DFT results

With evGW@r²SCAN, we obtain for Ba2SrZr2SnO9 in P-3m1 a theoretical smallest direct gap of 6.510 eV. With PBEsol, we obtain for monoclinic ZrHf<sub>2</sub>Ca<sub>2</sub>O<sub>8</sub> in C2/m a theoretical smallest direct gap of 4.059 eV. With RS-DDH, we obtain for monoclinic Al<sub>7</sub>N<sub>2</sub>P<sub>2</sub>As<sub>3</sub> in Cm (on the lattice of Ga7N2P2As3) a theoretical smallest direct gap of 1.677 eV. Calculations on monoclinic Sn<sub>3</sub>Ti<sub>2</sub>S<sub>5</sub>Se<sub>5</sub> in Cm (+1.5% biaxial strain in the (001) plane) with LDA (remark: doubtful: the gap is so narrow that the bands may be crossed or inverted) yield a theoretical smallest direct gap of 0.407 eV. Calculations on rhombohedral Na<sub>2</sub>CsP in R-3m with HSE06 yield a theoretical smallest direct gap of 0.815 eV and a hole mass (harmonic mean over directions) of 0.420 m_e. With evGW0@PBEsol, we obtain for orthorhombic ordered GeSe<sub>0.5</sub>Te<sub>0.5</sub> in Pmn2<sub>1</sub> a theoretical smallest direct gap of 0.947 eV. With GW (G0W0 from r²SCAN), we obtain for In2SSe2 in R3m (on the lattice of Sb2SSe2) a theoretical smallest direct gap of 1.350 eV. With r²SCAN+D3(BJ), we obtain for triclinic C<sub>6</sub>H<sub>5</sub>IN<sub>2</sub> in P-1 a theoretical smallest direct gap of 1.505 eV. Calculations on orthorhombic PF<sub>3</sub> (phosphorus(III) fluoride) in Ama2 (at 2 GPa) with GW (G0W0 from r²SCAN) yield a theoretical smallest direct gap of 10.19 eV. With r²SCAN+D3(BJ), we obtain for orthorhombic C<sub>2</sub>Br<sub>3</sub>N in Cmc2<sub>1</sub> (at 3 GPa) a theoretical smallest direct gap of 2.612 eV. With HSE06, we obtain for orthorhombic Ge<sub>2</sub>N<sub>2</sub>O in Cmc2<sub>1</sub> (-1.5% uniaxial strain along [100]) a theoretical smallest direct gap of 4.729 eV, an energy relative to the unstrained cell of 1.876 meV/atom and a uniaxial stress, positive in tension of -2.699 GPa. With revPBE0, we obtain for trigonal ZnCd<sub>2</sub>S<sub>3</sub> in P3m1 a theoretical smallest direct gap of 3.128 eV. Calculations on vacancy-ordered double perovskite cesium hexabromostannate(IV) in Fm-3m with DD-PBE0 yield a theoretical smallest direct gap of 3.691 eV. With HISS, we obtain for monoclinic C<sub>3</sub>H<sub>6</sub>N<sub>2</sub>S in P2<sub>1</sub>/c (remark: doubtful: the cells may differ in a second way, such as a distortion that only some of them made, so their differences needn't come from the stated change) a theoretical smallest direct gap of 5.502 eV. Calculations on tetragonal CdTl<sub>2</sub>CaF<sub>6</sub> in P4/mmm (at 3 GPa) with HSE06 yield a theoretical smallest direct gap of 5.486 eV. Calculations on tetragonal Zn<sub>2</sub>GeO<sub>4</sub> (zinc orthogermanate) in I-42d with SG4 yield a theoretical smallest direct gap of 1.953 eV. As measured, Zn2GeO4 (R-3) has a band gap of 4.68 eV. With PBEsol, we obtain for monoclinic ordered Sr<sub>0.75</sub>Ca<sub>0.25</sub>CdO<sub>2</sub> in Pm a theoretical smallest direct gap of 0.763 eV. With r²SCANh, we obtain for C6H5FN2 in P-1 (at 6 GPa) a theoretical smallest direct gap of 4.117 eV. With r2SCAN, we obtain for monoclinic Cu<sub>2</sub>SiS<sub>3</sub> in Cc (+3% biaxial strain in the (001) plane, other dimensions held) a theoretical smallest direct gap of 1.380 eV. Experimentally, unstrained Cu2SiS3 (Cc) has a band gap of 2.56 eV (powder). Calculations on monoclinic ordered PbS<sub>0.4</sub>Se<sub>0.4</sub>Te<sub>0.2</sub> in C2/m (-1.5% uniaxial strain along [010]) with HSE06 yield a theoretical smallest direct gap of 0.785 eV, an energy relative to the unstrained cell of 2.765 meV/atom and a uniaxial stress, positive in tension of -2.027 GPa. Calculations on trigonal Zn<sub>5</sub>Pb<sub>3</sub>S<sub>6</sub>Te<sub>2</sub> in P3m1 (on the lattice of Cd3Zn5S6Te2) with HISS+SOC yield a theoretical smallest direct gap of 1.485 eV. Calculations on rhombohedral LaCsSTe in R3m with AM05 yield a theoretical smallest direct gap of 2.100 eV. With HSE06, we obtain for trigonal ordered In<sub>0.25</sub>Al<sub>0.75</sub>P<sub>0.625</sub>As<sub>0.375</sub> in P3m1 a theoretical smallest direct gap of 1.765 eV. Calculations on tetragonal Mg<sub>2</sub>K<sub>3</sub>F<sub>7</sub> in I4/mmm with GW (G0W0 from HSE06) yield a theoretical smallest direct gap of 11.70 eV and a median energy of the optical transitions of 23.36 eV.